Calculated properties

Task: estimate the HSE06 result for Cu₃Mg₂SbO₆ (R3̄c).
Answer: calculated Eg 2.53 eV

Q: What does HSE06 give for Ag₂HgGeS₄ (I4̄2m)?
A: The calculated Eg is 1.25 eV.

Q: What does HSEsol give for Y₃InO₆ (Ia3̄)?
A: The calculated Eg is 4.01 eV.
Experimentally, Y1.5In0.5O3 (alloy, Ia-3) has a band gap of 4.7 eV (film, UV-vis transmission).

Task: estimate the HSE06 result for NbSiO4 (I41/amd).
Answer: calculated Eg 2.25 eV